Simulation summary

| formula | symmetry | case | functional | remark | result | expt. |
|---|---|---|---|---|---|---|
| rhombohedral ZnAlSbTe | R3m | (11-20) surface | r2SCAN+rVV10 | - | ionization energy 5.24 eV | - |
| monoclinic NaNb3O8 | P21/c | - | HSE06, of the electrons alone, at long wavelengths | - | birefringence 0.091; refractive index 2.123 | - |
| BaCaTi2O6 | I4mm | - | r2SCANh, of the electrons alone, at long wavelengths | - | birefringence 0.107; refractive index 2.199 | - |
| ScTi4N5 | I4/m | - | PBEsol | - | phonon-limited resistivity at 300 K 17.8 μΩ cm | - |
| chrysoberyl (BeAl2O4) | - | - | r2SCAN | - | volume 8.1 Å³ per atom | volume = 8.14 Å³/atom (diffraction) |
| Sc2SnC MAX phase | - | - | r2SCAN | - | density 5.02 g/cm³; energy above competing phases -38 meV/atom; cohesive energy 5.52 eV/atom; states at Fermi level 0.41 per eV per atom | - |
| SiSe | Pmna | - | r2SCAN | - | calculated band gap 0.63 eV | - |
| monoclinic Ca5Ge2N6 | C2/c | (112) surface | r2SCAN | - | surface energy 1.12 J/m² | - |
| tetragonal MgCdSn2As4 | I-4 | - | perturbation theory (r2SCAN) | - | electronic permittivity, as AMSET was given it 11.5 | - |
| TeSe4 | Cc | - | rev-vdW-DF2 | - | calculated band gap 0.61 eV | TeSe4 (amorphous): optical gap = 1.48 eV (film, 298 K, Tauc plot) |
| tetragonal LaVO4 | - | - | Boltzmann equation in the hybrid HSE06 | - | share of the lattice thermal conductivity that is tunnelling between modes at 300 K by the Boltzmann equation in HSE06 3.73 %; ratio of the lattice thermal conductivity in HSE06 at 300 K in the best direction to that in the worst 1.51; lattice thermal conductivity in HSE06 at 300 K in the worst direction 6.65 W/(m K); mean width of the phonons, as a share of their frequency, in HSE06 at 300 K 1.7 %; mean lattice thermal conductivity at 300 K by the Boltzmann equation in HSE06 7.78 W/(m K) | - |
| orthorhombic BaTm2O4 | Cmcm | - | Boltzmann equation in r2SCAN | - | share of the lattice thermal conductivity that is tunnelling between modes at 300 K by the Boltzmann equation in r2SCAN 4.51 %; ratio of the lattice thermal conductivity in r2SCAN at 300 K in the best direction to that in the worst 1.66; lattice thermal conductivity in r2SCAN at 300 K in the worst direction 6.18 W/(m K); mean width of the phonons, as a share of their frequency, in r2SCAN at 300 K 2.3 %; mean lattice thermal conductivity at 300 K by the Boltzmann equation in r2SCAN 7.64 W/(m K) | - |
| Na2NdP5O15 | Cc | (10-1) surface | r2SCAN | perhaps lowered by a distortion | surface energy 0.95 J/m² | - |
| monoclinic Ag2CdSnTe3S | Cm | - | r2SCAN | - | calculated band gap 0.19 eV | - |
| monoclinic Pd3B | C2/m | (131) surface | r2SCAN | - | surface energy 1.42 J/m² | - |
| tetragonal LaCuOTe | P4/nmm | gap: HSE06, wavelength: 589, thickness: 500 | r2SCAN with spin-orbit coupling, by independent particles and with the shift to HSE06's gap, at long wavelengths | - | long-wave refractive index by independent particles with spin-orbit coupling 2.74; long-wave birefringence by independent particles with spin-orbit coupling 0.080 | - |
| monoclinic Mn2Au5 | C2/m | - | r2SCAN | - | density 15.39 g/cm³; energy above competing phases 7 meV/atom; cohesive energy 3.60 eV/atom; states at Fermi level 0.25 per eV per atom | - |
| orthorhombic SrCuScTe3 | Cmcm | - | strained cells' stresses (r2SCAN+rVV10) | - | longitudinal modulus, as AMSET was given it 76 GPa | - |
| tetragonal BaMn2As2 | I4/mmm | - | r2SCAN | - | largest atomic moment 3.94 μB; magnetisation 0.00 T; lead of parallel spins over the best other order -441 meV per magnetic atom | ordered moment = 3.88 μB (for Mn, at 10 K, by neutron diffraction, on a powder) |
| orthorhombic Sc5As4Te | Immm | - | r2SCAN+rVV10 | - | density 5.10 g/cm³; energy above competing phases 30 meV/atom; cohesive energy 5.15 eV/atom; states at Fermi level 0.21 per eV per atom | - |
| Zr2ZnAl3 | P63/mmc | - | r2SCAN+rVV10, for the best-conducting or the mean polarisation | above a zero of ε1 at 0.78 eV that is too damped to count | energy of the lowest plasmon for the best-conducting or the mean polarisation 16.25 eV | - |
| Pb2P2Se6 | P21/c | - | r2SCAN+rVV10 | - | density 6.06 g/cm³; energy above competing phases -112 meV/atom; cohesive energy 3.37 eV/atom | density = 6.13 g/cm³ (monoclinic, X-ray) |
| rhombohedral FeAlO3 | R-3 | - | r2SCAN+U | - | calculated band gap 2.47 eV | - |
| Ta4NbB6 | Cmmm | (151) surface | r2SCAN | - | surface energy 3.21 J/m² | - |